Pb2PaCl8 (C2/m) by r2SCAN+rVV10 -> volume 30.8 Å³/atom
Cs2KAl3F12 (R-3m, rhombohedral) by r2SCAN -> volume 15.0 Å³/atom
C9H11ClN2O (P-1, triclinic) by r2SCAN+rVV10 -> volume 9.7 Å³/atom; vs experimental value: volume = 10.41 Å³/atom (293 K, diffraction)
CaNiCu11 (C2/m, monoclinic) by r2SCAN -> volume 12.9 Å³/atom
AsIO5 (Cc) by r2SCAN -> volume 15.2 Å³/atom
VCrMnGa (F-43m) by r2SCAN -> volume 13.0 Å³/atom